- TlPbBr$_{3}$ (Cmcm), substitutional Se on the Br site (2-fold site), substitution level 1/18: RS-DDH (remark: doubtful) calculated max. energy gap near E$_{F}$ 1.998 eV
- wolframite nickel tungsten oxide, substitutional P on the O site (next to 1 Ni and 2 W), substitution level 1/16: optPBE-vdW (remark: not the ground state; doubtful) calculated max. energy gap near E$_{F}$ 0.245 eV [lab value: NiWO4 (P2/c): optical gap 3.0 eV (from a Tauc plot that assumes an indirect gap, at room temperature, by optical absorption, on a platelet of compacted powder)]